First-principles data

We ran PBEsol0 on TiGe [F-43m, #216] and found that its calculated lowest direct bandgap is 1.245 eV.
We ran PBEsol on NbW [Cmmm, #65] and found that its density ρ is 13.99 g/cm3, its mean nearest-neighbour distance is 2.770 Å, its cell parameter a is 3.197 Å, its lattice constant b is 4.525 Å, its lattice constant c is 4.540 Å and its closest interatomic contact involving tungsten is 2.770 Å.
When tetragonal PbTiO3 [P4mm, #99] (+0.8% uniaxial strain parallel to [001]) is calculated with PET-OMat-S (machine-learned potential), the cell volume per atom is 14.1 Å³ per atom. Experimentally, unstrained PbTiO3 (P4mm) has a volume of 12.66 Å³/atom (90 K, diffraction).
When RuNiAl4 [R-3m, #166] is calculated with PBEsol, the cell volume per atom is 15.7 Å³ per atom.